Calculated properties

Task: estimate the PET-OMAD-S (machine-learned potential) result for Zr2Ti2CN3 (R3m, #160).
Answer: formation energy per atom -1.7 eV/atom

Q: What does DFT-PBE give for Sr2BiNbO6 (P4/mmm)?
A: The D(E) averaged from about 0.2 eV below to about 0.2 eV above EF is 0.133 states/eV per atom.

Q: What does GFN1-xTB (tight binding) give for wurtzite GaN (P63mc)?
A: The lowest zone-center optical phonon frequency (negative if imaginary) is 97.05 1/cm.

Q: What does WC give for La2AuCoSb4 (P-4m2) (+1.5% biaxial strain in the (001) plane)?
A: The D(E) averaged from about 0.2 eV below to about 0.2 eV above EF is 0.662 states/eV per atom, the spin polarization near the Fermi level is -42.28 % and the maximum atom-resolved spin moment is 1.443 μ_B.

Task: estimate the rVV10 result for CdCl2 (R-3m, #166).
Answer: lowest zone-center optical phonon frequency (negative if imaginary) 126.2 1/cm

Q: What does DFT-PBEsol give for L12 Pt3Sn ((110)-plane biaxial strain: -1.5%)?
A: The average volume per atom is 16 Å³ per atom.
When unstrained Pt3Sn (Pm-3m) is measured, the volume is 16.00 Å³/atom (diffraction).

Task: estimate the DFT-PBEsol result for ordered CdSe0.5Te0.5 (R3m, #160) (remark: without LO-TO splitting).
Answer: highest optical phonon frequency at Γ 176 1/cm

Task: estimate the DFT-PBE result for PtCoOSe (R3m) (+2.25% uniaxial strain along [1-100]) (remark: doubtful).
Answer: D(E) averaged from about 0.2 eV below to about 0.2 eV above EF 0.439 states/eV per atom

Task: estimate the DFT-PBE result for ordered TiSi0.75Ge0.25 (P2/m, #10).
Answer: average volume per atom 15 Å³ per atom

Task: estimate the DFT-PBEsol result for BiScO3 (R3m, #160) (under an applied pressure of 5 GPa).
Answer: ΔH relative to R3c 64.74 meV per atom

Task: estimate the PW91 result for Cs2RbTaO8 (I-42m, #121).
Answer: electron band mass 1.29 mₑ

Task: estimate the PET-MAD-S 1.6 (machine-learned potential) result for CaHgH3 (R3c) (remark: without LO-TO splitting).
Answer: highest optical phonon frequency at Γ 1150 1/cm

Task: estimate the DFT-PBEsol result for VTaC2 (P4/mmm).
Answer: D(E) averaged from about 0.2 eV below to about 0.2 eV above EF 0.493 states/eV per atom, mean Fermi speed 5.294 10⁵ m/s, shear modulus (VRH average) 228.0 GPa, aggregate Young's modulus Y (VRH) 555.3 GPa, single-crystal elastic constant C11 630.6 GPa and single-crystal elastic constant C12 237.5 GPa

Q: What does DFT-PBEsol give for NaCrO2 (C2/m, #12)?
A: The lattice parameter a is 5.046 Å, the b-axis lattice constant is 2.981 Å, the c lattice constant is 5.593 Å, the ρ is 4.443 g/cc, the average distance from each atom to its closest neighbor is 2.084 Å and the β (conventional cell) is 108.1 degrees.

Q: What does MACE-MPA-0 (machine-learned potential) give for MgCuGaAl3O8 (R3m, #160)?
A: The bulk modulus B is 172 GPa.

Task: estimate the rev-vdW-DF2 result for ordered W0.5Mo0.5Se2 (P-6m2, #187).
Answer: formation energy per atom -0.6 eV/atom

Task: estimate the PET-OMat-S (machine-learned potential) result for CrFeNi2P2 (P-62m, #189) ((0001)-plane biaxial strain: +3%).
Answer: average volume per atom 12 Å³ per atom

Q: What does HSEsol give for Sr2TiPbO6 (Amm2, #38) (under an applied pressure of 6 GPa)?
A: The calculated band-gap energy is 2.2 eV.

Q: What does DFT-PBEsol give for rammelsbergite (NiAs2)?
A: The D(E) averaged from about 0.2 eV below to about 0.2 eV above EF is 0.426 states/eV per atom.

Task: estimate the DFT-PBEsol result for 4H-SiC.
Answer: calculated band-gap energy 2.1 eV
When it is measured, the band gap is 3.25 eV (4H, indirect).

Q: What does DFT-r2SCAN give for Na4CuPdF8 (P-1, #2) ((100)-plane biaxial strain: +1.6%)?
A: The average volume per atom is 13 Å³ per atom.

Q: What does PBE+U give for Eu2Os2PtGa10 (P4/mbm, #127)?
A: The total magnetic moment per atom is 0.0 μ_B/atom.

Task: estimate the DFT-PBEsol result for Bh-ordered CoPt.
Answer: ρ 16.14 g/cc, average distance from each atom to its closest neighbor 2.610 Å, lattice parameter a 2.679 Å, c lattice constant 4.205 Å and average distance from the Co site to its 12 nearest neighbors 2.644 Å
In the lab, CoPt (phase not stated) shows a density of 15.74 g/cm³ (annealed, partially ordered).

Q: What does DFT-PBE give for ScIn2BN4 (Pm, #6)?
A: The electron band mass is 0.19 mₑ.

Task: estimate the DFT-PBEsol result for La2Mn3Ir3Ge4 (P2/m, #10) ((001)-plane biaxial strain: -0.75%).
Answer: calculated band-gap energy 0.0 eV

Q: What does DFT-r2SCAN give for wurtzite ZnO (P63mc, #186)?
A: The calculated minimum direct band gap is 1.287 eV.
Experimentally, it has a band gap of 3.3 eV (298 K).

Task: estimate the AM05 result for Sr2CaRu3O9 (P4/mmm).
Answer: D(E) averaged from about 0.4 eV below to about 0.4 eV above EF 0.602 states/eV per atom, spin polarization near the Fermi level 4.72 % and maximum atom-resolved spin moment 1.182 μ_B

Task: estimate the PBE+U result for NaBe3FeF9 (P-6c2, #188).
Answer: maximum atom-resolved spin moment 3.800 μ_B

Q: What does LAK give for ordered Sn0.5Ge0.5O2 (Pmn21, #31) ((010)-plane biaxial strain: +2%)?
A: The electron band mass is 0.20 mₑ.

Task: estimate the DFT-r2SCAN result for RbGaCrO4 (Imm2, #44).
Answer: calculated band gap on the k-point mesh, which may exceed the true gap (0 if below 0.1 eV) 1.08 eV

Task: estimate the DFT-PBE result for matlockite (PbFCl) (uniaxial strain ε = -1.5% along [001]).
Answer: strain energy Es 0.418 meV per atom and axial stress under uniaxial loading (tensile positive) -0.474 GPa

Task: estimate the DFT-PBEsol result for ScLaBiFeO6 (R3, #146) ((0001)-plane biaxial strain: +2.4%).
Answer: maximum atom-resolved spin moment 3.929 μ_B, strain energy Es 13.01 meV per atom and half-trace of the in-plane stress tensor (compression negative) 6.917 GPa